Computed values

tetragonal HfZr2Zn3 [I4/mmm] was studied in PET-OMAD-S (machine-learned potential), where its formation energy equals -0.28 eV/atom.
Within r2SCAN meta-GGA, orthorhombic Ta5VRhNi [Pmm2] is found to have a formation energy of -0.20 eV/atom.
monoclinic Cu2GeS3 [Cc] was studied in r2SCAN meta-GGA, where its formation energy equals -0.42 eV/atom. Experiment gives Cu2GeS3 (Cc) a formation enthalpy of -214 kJ/mol (by electromotive force measurements).
Si2SbTe2Se [Pm] was studied in HSE06 hybrid DFT (remark: doubtful: it includes the strain energy of another functional's geometry), where its formation energy equals 0.05 eV/atom.
monoclinic MoV3O8 [P2/m] was studied in DFT (PBEsol), where its formation energy equals -2.35 eV/atom.
cubic Y3GeN [Pm-3m] was studied in HSE06 hybrid DFT (remark: doubtful: it includes the strain energy of another functional's geometry), where its formation energy equals -1.10 eV/atom.
rhombohedral CsS3I [R3m] was studied in DFT (PBEsol), where its formation energy equals -0.36 eV/atom.
hexagonal La3Co2NiSn3 [P-62m] was studied in MACE-MPA-0 (machine-learned potential), where its formation energy equals -0.50 eV/atom.
Within MACE-MPA-0 (machine-learned potential), orthorhombic CdZn5 [Cmmm] is found to have a formation energy of 0.05 eV/atom.
hexagonal Al2TeSe [P-6m2] was studied in MACE-MPA-0+D3(BJ) (machine-learned potential), where its formation energy equals -0.45 eV/atom.
Within TM, monoclinic Pd3Pt3Ge8 [P2/m] (P2/m order with 100% unlike pairs) (remark: doubtful: it includes the strain energy of another functional's geometry) is found to have a formation energy of -0.33 eV/atom.
Within DFT (PBEsol), tetragonal Ca5Au4Mg [P4/mmm] is found to have a formation energy of -0.62 eV/atom.